r2SCAN meta-GGA gives PuPt2Si2 (P4/nmm, #129) (biaxially strained by +1.5% in the (001) plane, cell otherwise fixed) (remark: not the ground state) a calculated band gap Eg of 0.00 eV.
vdW-DF gives CoPd (Pmma, #51) (biaxially strained by +3% in the (001) plane, cell otherwise fixed) a total magnetic moment per atom of 1.11 μ_B/atom. When unstrained CoPd (alloy, Fm-3m) is measured, the saturation moment per atom is 1.165 μB (magnetic induction).
PET-OMat-S (machine-learned potential) gives Ta3NbN4 (Imm2) (+1% biaxial strain in the (010) plane) a volume per atom of 11.2 Å^3/atom.
HSE06 hybrid DFT gives Pb2HgZnS4 (R3m, #160) a mass density of 5.897 g/cm³, a mean nearest-neighbor separation of 2.592 Å, a lattice parameter a of 4.087 Å, a lattice parameter c of 47.22 Å and a mean Pb-site bond distance (CN = 4) of 2.864 Å.